Calculated properties

Calculations on intermetallic Mn2Fe5Co (space group C2/m) with MEAM (force field) yield a volume of 12 Å³ per atom.

With SevenNet-l3i5 (machine-learned potential), we obtain for intermetallic V2RuFe (space group P4/mmm) a volume of 13 Å³ per atom.

Calculations on ordered SnSe0.25S0.75 (space group Pm-3m) with PBEsol yield a volume of 24 Å³ per atom.

Calculations on LaLuSc2Al4O12 (space group C2/m) with PBE yield a volume of 12 Å³ per atom.

With PET-MAD-S 1.6 (machine-learned potential), we obtain for the beryllium zirconium boride BeZrB (space group P-6m2) a volume of 12 Å³ per atom.

When ZnO (P63mc) is measured, the volume is 11.90 Å³/atom (298 K, diffraction). Calculations on ZnO (space group F-43m) with PBE yield a volume of 12 Å³ per atom.

With PET-OMat-S (machine-learned potential), we obtain for ordered Mg0.5Cd0.5O (space group P4/mmm) a volume of 12 Å³ per atom.

As measured, SnO2 (P42/mnm) has a volume of 11.92 Å³/atom (diffraction). With r2SCAN, we obtain for tin dioxide (SnO2) (space group P6422) a volume of 23 Å³ per atom.